r²SCAN gives W4Al3InO16 [P-1] a volume of 11 Å³/atom.
PET-MAD-S 1.6 (machine-learned potential) predicts that Ga2Al3As4Sb [Imm2] has a volume of 24 Å³/atom.
r²SCAN+rVV10 gives TaHf2S4TeSe [Cm, #8] a volume of 23 Å³/atom.
GGA-PBEsol gives Mg2Cd2Se3Te [R3m, #160] a volume of 29 Å³/atom.
GGA-PBEsol predicts that Ta2Ti3Ru7 [P3m1] has a volume of 15 Å³/atom.
HSE gives TaAg2 [P6/mmm, #191] a volume of 17 Å³/atom.
DFT-LDA gives NaTaO3 [R3c, #161] a volume of 12 Å³/atom. As measured, NaTaO3 (Pnma) has a volume of 11.74 Å³/atom (diffraction).
r²SCAN+SOC gives Nb2WSi6 [C222, #21] a volume of 14 Å³/atom.